Calculated properties

crystal, space group, case, functional, remark, volume [Å³ per atom], experimental value
orthorhombic CuRh, Cmmm, under 6 GPa pressure, PET-MAD-S 1.6 (machine-learned potential), -, 13, -
trigonal HfS3Se7Ti4, P3m1, -, r²SCAN+D3(BJ), -, 22, -
trigonal Pb2S2SeSn, P3m1, -, PET-OMAD-S (machine-learned potential), -, 26, -
cotunnite-type CaH2, Pnma, -, DFT (PBEsol), -, 11, "volume 12.25 Å³/atom (150 K, diffraction)"
monoclinic HfO4Si, P21, -, PET-MAD-S 1.6 (machine-learned potential), -, 10, HfO4Si (I41/amd): volume 10.73 Å³/atom (diffraction)
hexagonal BiFe2P, P-6m2, under 2.5 GPa pressure, DFT (PBE), doubtful, 15, -
trigonal Cu2Pt, P-3m1, ε_biax = +1% in the (0001) plane, PET-MAD-S 1.6 (machine-learned potential), -, 13, -
Ta2NbWCo12, I4/mmm, -0.8% biaxial strain in the (001) plane, PET-OMAD-S (machine-learned potential), -, 11, -
rhombohedral GeSi9Sn6, R3m, [11-20] axis strained uniaxially by -1%, DFT (PBEsol), -, 26, -
TiMo, Cmmm, -, EAM (force field), doubtful: it relaxed to a cell whose proportions differ from the given one's by over 8%, 17, -
tetragonal HfO4Zr, P-4m2, -, revPBE, -, 12, -
orthorhombic SiSn, Pmma, ordered Pmm2 structure with 50% unlike-atom pairs, PET-OMat-S (machine-learned potential), -, 28, -